First-principles data

CdMg (space group P-6m2) by GGA-PBEsol -> crystallographic density D_x 5.397 g/cm^3, mean NN distance 3.000 Å, length of lattice vector a 3.208 Å, c-axis length 4.719 Å, average of the 12 shortest interatomic distances from the Mg site 3.104 Å
tetragonal MgSnO₂ (space group P4mm) by r2SCAN+rVV10 -> crystallographic density D_x 4.201 g/cm^3, mean NN distance 2.036 Å, length of lattice vector a 3.815 Å, c-axis length 4.753 Å, average of the 4 shortest interatomic distances from the Mg site 1.985 Å
cubic Cs₂ReCl₆ (space group Fm3̄m) by GGA-PBEsol -> crystallographic density D_x 4.145 g/cm^3, mean NN distance 2.635 Å, length of lattice vector a 10.21 Å, average of the 12 shortest interatomic distances from the Cs site 3.616 Å; vs observed: a = 10.151 Å (7 K, powder X-ray diffraction)
monoclinic Ga₄TeSeS₂ (space group Pm) by GGA-PBEsol -> crystallographic density D_x 4.455 g/cm^3, mean NN distance 2.377 Å, length of lattice vector a 5.814 Å, unit-cell edge length b 3.820 Å, c-axis length 9.224 Å, ∠(a, c) of the conventional cell 91.04 deg
rock-salt CaS by r²SCAN -> crystallographic density D_x 2.581 g/cm^3, mean NN distance 2.852 Å, length of lattice vector a 5.705 Å, average of the 6 shortest interatomic distances from the S site 2.852 Å; vs observed: density = 2.59 g/cm³ (oldhamite, calculated from X-ray cell), a = 5.697 Å
tetragonal InYAl₂N₄ (space group P4̄2m) by GGA-PBE -> crystallographic density D_x 4.776 g/cm^3, mean NN distance 2.013 Å, length of lattice vector a 4.715 Å, c-axis length 4.905 Å, average of the 4 shortest interatomic distances from the Y site 2.216 Å
rhombohedral GeSi₆C₇ (space group R3m) by GGA-PBEsol -> crystallographic density D_x 3.651 g/cm^3, mean NN distance 1.892 Å, length of lattice vector a 3.102 Å, c-axis length 53.27 Å, average of the 4 shortest interatomic distances from the Ge site 1.939 Å
double perovskite Ba₂YNbO₆, (110)-plane biaxial strain: +1.5% by GGA-PBE -> crystallographic density D_x 5.857 g/cm^3, mean NN distance 2.231 Å, d_min(Ba–first shell) 2.975 Å, d_max from Ba to its first coordination shell 3.066 Å, out-of-plane strain ε_⊥ for the (110) orientation -1.107 %; vs observed: unstrained Ba2YNbO6 (Fm-3m): density = 6.11 g/cm³